DFT results

Crystal  Space group  Case  Theory  Theoretical bandgap energy [eV]  lab value
AlSbSiS  P3m1  -  optB86b-vdW  0.7  -
In3ScZn2O8  R-3m  -  hybrid DFT (HSE06)  3.5  -
Ni2ZrMg  P4/mmm  -  hybrid DFT (HSE06)  0.0  -
ZnRu2La2  Immm  -  hybrid DFT (HSE06)  0.0  -
PtMo3Nb4  Pmmm  biaxially strained by +1.5% in the (001) plane  hybrid DFT (HSE06)  0.0  -
MgO2  Pa-3  biaxially strained by -1.5% in the (001) plane  GLLB-SC  6.7  MgO2 (Pa-3): optical gap = 4.41 eV (nanostructure, UV-Vis absorption)
chalcopyrite AlCuSe2  -  +1.5% uniaxial strain parallel to [110]  LAK  1.8  unstrained AlCuSe2 (I-42d): band gap = 2.67 eV (direct)
Ag2HgGeTe4  I-4  +0.75% biaxial strain in the (001) plane  SG4  0.0  -
Cd2Pd2MgBa  P-3m1  -  hybrid DFT (HSE06)  0.0  -
Ca3In6Bi2Sb  C2/m  -  DFT (PBEsol)  0.0  -
SiGe4C  P3m1  pressure: 6 GPa  vdW-DF3-opt2  0.0  -
InNiPdMg  F-43m  -  SOGGA11  0.0  -
post-perovskite MgSiO3  -  -  mBEEF  6.1  MgSiO3 (enstatite, Pbca): band gap = 8.8 eV (300 K, normal-incidence specular reflectance)
ordered CdS0.5Se0.5  I4_1/amd  -  PBEsol+SOC  0.0  -
L12 Cu3Pt  -  biaxially strained by -1.2% in the (001) plane  DFT (LDA)  0.0  unstrained Cu3Pt (ordered L1_2, Pm-3m): band gap = 0 eV (metallic, no gap)
NiSi  Pmmn  [010], [100] shear strain component = +1.5%  SCAN  0.0  unstrained NiSi (Pnma): band gap = 0 eV (metallic, no gap)